compound & space group & system & functional & remark & result & observed \\
\hline
ordered Ge$_{0.25}$Si$_{0.75}$ & Pmn2$_1$, orthorhombic & -1.5% biaxial strain in the (001) plane & MACE-MPA-0 (machine-learned potential) & without LO-TO splitting & highest-frequency Γ mode without LO–TO splitting 422 cm⁻¹ & Ge0.25Si0.75 (diamond-type random alloy, Fd-3m): highest zone-centre phonon = 502 cm⁻¹ (film, 300 K, Raman scattering) \\
ordered Cd$_{0.75}$Hg$_{0.25}$Te & Cm, monoclinic & - & Stillinger-Weber (force field) & - & mean atomic volume 33.9 Å³ per atom & - \\
BaO$_6$SrTi$_2$ & P4/mmm, tetragonal & -1% biaxial strain in the (110) plane & PBE & - & CBM effective mass 0.58 m0 & - \\
Cl$_6$Cs$_2$LaTl & Fm$\bar{3}$m, cubic & - & RPBE & - & hole effective mass m$_h$* harmonically averaged over directions 0.644 m0 & - \\
C$_2$NbSiTa$_2$ & P$\bar{3}$m1, trigonal & - & MACE-MPA-0 (machine-learned potential) & - & frequency of the lowest Γ-point optical mode (negative values denote imaginary frequencies) 52.09 cm⁻¹ & - \\
Mg2SnGeO6 & Cm & - & PBEsol & - & length of lattice vector a 12.80 angstrom; b-axis lattice constant 3.148 angstrom; unit-cell parameter c 5.995 angstrom; volumetric mass density 4.718 g/cc; mean nearest-neighbor separation 1.872 angstrom; lattice angle β of the conventional cell 101.8 ° & - \\
Cu$_4$In$_7$Sb & R3m, rhombohedral & - & SevenNet-0 (machine-learned potential) & - & mean atomic volume 22.2 Å³ per atom & - \\
MoTe$_2$ & - & two-dimensional crystal, +1.2% biaxial strain in its plane & PBE & - & E$_{strain}$ 3.159 meV atom⁻¹; average in-plane stress (tensile positive) 1.168 N/m & - \\
MgO$_3$Zn$_2$ & Cm, monoclinic & +1.2% biaxial strain in the (100) plane & PBEsol & - & mean atomic volume 12.0 Å³ per atom & - \\
CdSe2O5 & C2/c & - & PBEsol & - & CBM effective mass 0.81 m0 & - \\
layered LiCoO2 & R-3m & -0.5% biaxial strain in the (11-20) plane & BLYP & without LO-TO splitting & highest-frequency Γ mode without LO–TO splitting 560 cm⁻¹ & unstrained LiCoO2 (R-3m): highest zone-centre phonon = 594 cm⁻¹ (powder, Raman mapping) \\
N$_6$Nb$_4$TaTi & P3m1, trigonal & - & PET-OMat-S (machine-learned potential) & - & isotropic shear modulus μ (Hill approximation) 91.50 GPa; VRH Young's modulus 245.6 GPa; C11 353.5 GPa; C12 179.5 GPa; C13 231.9 GPa; C33 350.1 GPa & - \\
Cl$_2$NiO$_8$ & - & two-dimensional crystal, +0.5% biaxial strain in its plane & MACE-MPA-0 (machine-learned potential) & - & E$_{strain}$ 0.148 meV atom⁻¹; average in-plane stress (tensile positive) 0.258 N/m & - \\
BC8 Ge & - & at 2 GPa & SevenNet-0 (machine-learned potential) & - & frequency of the lowest Γ-point optical mode (negative values denote imaginary frequencies) 48.60 cm⁻¹ & - \\
SnGeSi8C10 & R3m & - & PET-MAD-S 1.6 (machine-learned potential) & - & mean atomic volume 11.1 Å³ per atom & - \\
tetragonal GeO$_2$ & - & - & PBE & - & bulk modulus K 202 GPa & bulk modulus = 265 GPa (rutile) \\
YPd3 & Pm-3m & on the lattice of YAl3 & PET-OMat-S (machine-learned potential) & - & isotropic shear modulus μ (Hill approximation) 33.95 GPa; VRH Young's modulus 88.52 GPa; C11 108.8 GPa; C12 58.25 GPa; C44 41.34 GPa; ν$_{VRH}$ 0.304 & - \\
ordered Mg$_2$Sn$_{0.5}$Ge$_{0.5}$ & P4/mmm, tetragonal & - & PBE & - & calculated band gap 0.00 eV & - \\
Al$_4$CoCu & P4/mmm, tetragonal & - & PBE & - & mean atomic volume 15.6 Å³ per atom & - \\
CHfNTi & R3m, rhombohedral & - & MS2 & doubtful: it includes the strain energy of another functional's geometry & enthalpy of formation -1.42 eV/atom & - \\
O$_4$Rh$_2$Zn spinel & - & - & PBE & doubtful & total (electronic + ionic) dielectric constant 13.0 & - \\
ordered InSe$_{0.5}$S$_{0.5}$ & P3m1, trigonal & at 1.5 GPa & PBE+D3(BJ) & - & frequency of the lowest Γ-point optical mode (negative values denote imaginary frequencies) 28.07 cm⁻¹ & - \\
ordered Sn$_{0.1}$Ge$_{0.8}$Si$_{0.1}$ & Cm, monoclinic & - & PBEsol & - & frequency of the lowest Γ-point optical mode (negative values denote imaginary frequencies) 49.57 cm⁻¹ & - \\
LuO$_6$ScY$_2$ & P3m1, trigonal & - & SevenNet-0 (machine-learned potential) & - & frequency of the lowest Γ-point optical mode (negative values denote imaginary frequencies) 63.70 cm⁻¹ & - \\
MoS$_3$SeTa & P3m1, trigonal & +0.8% biaxial strain in the (0001) plane & rev-vdW-DF2 & - & ε$_{zz}$ (z normal to the (0001) plane) -0.341 % & - \\
MoN$_5$Zr$_4$ & R$\bar{3}$m, rhombohedral & - & PBE & - & mean atomic volume 11.8 Å³ per atom & - \\
Ta2N & P-31m & - & LDA & - & mean atomic volume 12.8 Å³ per atom & - \\
Mo$_3$S$_5$Te & - & two-dimensional crystal & HSE06 & doubtful & E$_{vac}$ − E$_{CBM}$ 3.42 eV & - \\
tetragonal PbTiO3 & P4mm & at 8 GPa & PBE & - & frequency of the lowest Γ-point optical mode (negative values denote imaginary frequencies) 64.46 cm⁻¹; direction-averaged optical dielectric constant 7.629; zero-frequency electronic refractive index (directional average) 2.762 & PbTiO3 (P4mm) at ambient pressure: electronic permittivity = 7 (300 K); PbTiO3 (tetragonal, P4mm) at ambient pressure: refractive index = 2.75 (at 589 nm) \\
LuAuSn & F-43m & - & PBE & - & length of lattice vector a 6.647 angstrom; volumetric mass density 11.10 g/cc; mean nearest-neighbor separation 2.878 angstrom; shortest Sn–neighbor distance in the first coordination shell 2.878 angstrom; maximum first-shell Sn–neighbour separation r$_{max}$ 2.878 angstrom & a = 6.563 Å (MgAgAs type, X-ray powder diffraction) \\
BaTiO3 & P63/mmc & - & SevenNet-l3i5 (machine-learned potential) & - & mean atomic volume 15.3 Å³ per atom & BaTiO3 (R3m): volume = 12.84 Å³/atom (diffraction) \\
ScGa3O6 & Cm & +1% biaxial strain in the (001) plane & r²SCAN & - & length of lattice vector a 11.28 angstrom; b-axis lattice constant 3.086 angstrom; unit-cell parameter c 6.444 angstrom; volumetric mass density 5.402 g/cc; mean nearest-neighbor separation 1.919 angstrom; shortest O–neighbor distance in the first coordination shell 1.841 angstrom & - \\